Computed values

crystal  space group  system  lab value  functional  calculated E_gap [eV]
Mo₄NbTi(010)  Cmmm, No. 65  14.3 Å thick layer  -  HSE06  0.00
Au₈TaSc  P4/m, No. 83  -  -  HSE06  0.00
ZnRuLaSr₂BaO₈  Amm2, No. 38  -  -  HSE06  2.55
ordered Zr₀.₅Ti₀.₅O₂  P2₁, No. 4  -  Zr0.5Ti0.5O2 (alloy, Pbcn): band gap 3.65 eV (diffuse reflectance at room temperature)  HSE06  4.28
SnHf₃Se₈  P2/m, No. 10  -  -  HSE06+D3  0.54
Al₂BAs₃(010)  Imm2, No. 44  11.4 Å thick layer  -  HSE06  1.21
Sc4C2F  R-3m  (11-20) surface, 8.2 Å film  -  HISS  0.00
Cs2ZnSnTeSe3  Cm  -  -  RS-DDH  2.78
Y2Hf2N3  C2/m  (001) surface, 10.9 Å film  -  EV93  0.00
Hf2S  P-3m1  (11-20) surface, 5.1 Å film  -  PBEsol  0.00
ZnCd₂S₂Te(010)  Imm2, No. 44  6.3 Å thick layer  -  r2SCAN  1.37
InSnS₂Br  P2₁/m, No. 11  nanosheet, 1-layer  -  r2SCAN+rVV10  2.03
Ag₃BrI₂(010)  Imm2, No. 44  13.5 Å thick layer  -  MVS  2.55
YbPb  P4/mmm  (110) surface, 7.5 Å film  -  HSE06  0.00
Pt₂IrCoSi₂  P4̄m2, No. 115  -  -  HSE06  0.00
VB  Pnma  (001) surface, 6.4 Å film  bulk VB (Cmcm): band gap 0 eV (metallic, no gap)  PBEsol  0.00
Zn₂Ag₄Ca(100)  I4/mmm, No. 139  10.4 Å thick layer  -  HISS  0.00
ordered In₀.₈Ga₀.₂As  I4̄m2, No. 119  -  In0.8Ga0.2As (alloy, zinc blende, F-43m): band gap 0.55 eV (film, 77 K, photoluminescence)  HSE06  0.43
TiCo2Al5  P2/m  -  -  OFR2  0.00
AuMg₂Ba(001)  Cmcm, No. 63  16.8 Å thick layer  -  r2SCAN  0.00
Al₃Rh₂Ti(110)  P4/mmm, No. 123  4.2 Å thick layer  -  HSE06  0.00
ZnCu₃(111)  Pm3̄m, No. 221  6.3 Å thick layer  -  LDA  0.00
Sn₅Pt₂  -  thin film exposing the (101̄1) face, approximately 8 Å thick, with Ga on the outermost Sn sites  -  PBEsol  0.00
FeSbTe  P2₁/c, No. 14  -  -  HSE12  0.86